Calculations on dichromium boride [I4/mcm] with DFT-PBEsol (remark: without LO-TO splitting) yield a top optical phonon of 667 cm⁻¹.
Calculations on TiMoC [I-4m2] with DFT-PBEsol (remark: without LO-TO splitting) yield a top optical phonon of 771 cm⁻¹.
With DFT-PBEsol, we obtain for fluorite-type PtGa2 [Fm-3m] (remark: without LO-TO splitting) a top optical phonon of 171 cm⁻¹.
Calculations on ordered Mg0.5Zn0.5O [P-6m2] (+2% strain applied along the [1-100] axis) with DFT-PBEsol (remark: without LO-TO splitting) yield a top optical phonon of 500 cm⁻¹.
With DFT-PBEsol, we obtain for lanthanum oxyselenide [P-3m1] (+1.5% strain applied along the [0001] axis) (remark: without LO-TO splitting) a top optical phonon of 375 cm⁻¹.
Calculations on BaAu2S2 [I4/mmm] with DFT-PBE (remark: without LO-TO splitting) yield a top optical phonon of 221 cm⁻¹.
With PET-OMAD-S (machine-learned potential), we obtain for CsCl-type TiRu (remark: without LO-TO splitting) a top optical phonon of 215 cm⁻¹.
Calculations on LiPtAl2 [Fm-3m] (at the lattice parameters of LiPtGa2) with DFT (LDA) (remark: without LO-TO splitting) yield a top optical phonon of 419 cm⁻¹.
When Sn (β-Sn, I41/amd) is measured, the highest zone-centre phonon is 126.6 cm⁻¹ (Γ5 mode, zero-pressure value of fit to pressure data, Raman spectroscopy). With PET-OMAD-S (machine-learned potential), we obtain for white tin (elemental tin) ((001)-plane biaxial strain: -0.8%) (remark: without LO-TO splitting) a top optical phonon of 136 cm⁻¹.
Measurements on NbAs2 (C2/m) find a highest zone-centre phonon of 300 cm⁻¹ (monoclinic, single crystal, 10 K, polarized Raman scattering). Calculations on niobium diarsenide [C2/m] with DFT-PBEsol (remark: without LO-TO splitting) yield a top optical phonon of 296 cm⁻¹.
As measured, Mg (P63/mmc) has a highest zone-centre phonon of 7.23 THz (hcp, 290 K, Γ3+ mode, from force-constant fit to measured phonon data). Calculations on hcp magnesium metal with MEAM (force field) (remark: without LO-TO splitting) yield a top optical phonon of 248 cm⁻¹.
With DFT (LDA), we obtain for NaCl-type scandium monosulphide (remark: without LO-TO splitting) a top optical phonon of 342 cm⁻¹.
When unstrained AlP (sphalerite, F-43m) is measured, the zone-centre TO phonon is 439 cm⁻¹ (298 K). With GFN1-xTB (tight binding), we obtain for zinc-blende AlP [F-43m] (+0.8% biaxial strain in the (110) plane) (remark: without LO-TO splitting) a top optical phonon of 365 cm⁻¹.
Calculations on In2AlAs3 [I-4m2] with PET-OMAD-S (machine-learned potential) (remark: without LO-TO splitting) yield a top optical phonon of 338 cm⁻¹.
With EAM (force field), we obtain for TiMo2Pt [P4_2/mmc] (remark: without LO-TO splitting) a top optical phonon of 464 cm⁻¹.
With DFT-PBEsol, we obtain for HfSiC2 [R3m] (+2.4% biaxial strain in the (0001) plane) (remark: without LO-TO splitting) a top optical phonon of 765 cm⁻¹.
Calculations on SbAuPdSn [P3m1] with DFT-r2SCAN (remark: without LO-TO splitting) yield a top optical phonon of 179 cm⁻¹.
Calculations on Mo2NbCN2 [P3m1] with PET-OMat-S (machine-learned potential) (remark: without LO-TO splitting) yield a top optical phonon of 695 cm⁻¹.
Experiment gives CuInO2 (3-layer polytype, R-3m) at ambient pressure a highest zone-centre phonon of 678 cm⁻¹ (powder, Raman). Calculations on 3R-copper indium oxide (P = 1.5 GPa) with DFT (LDA) (remark: without LO-TO splitting) yield a top optical phonon of 695 cm⁻¹.
With DFT-PBEsol, we obtain for HfTiCN [P4/mmm] (remark: without LO-TO splitting) a top optical phonon of 649 cm⁻¹.
Calculations on ordered Hg0.5Zn0.5Te [P3m1] with PET-OMAD-S (machine-learned potential) (remark: without LO-TO splitting) yield a top optical phonon of 171 cm⁻¹.
With PET-OMAD-S (machine-learned potential), we obtain for rock-salt ZrN [Fm-3m] (remark: without LO-TO splitting) a top optical phonon of 502 cm⁻¹.
Calculations on ZrWC2 [P-6m2] with DFT-PBEsol (remark: without LO-TO splitting) yield a top optical phonon of 744 cm⁻¹.
Calculations on marcasite-type iron diselenide [Pnnm] ((100)-plane biaxial strain: -1.2%) with DFT-PBEsol (remark: without LO-TO splitting) yield a top optical phonon of 335 cm⁻¹.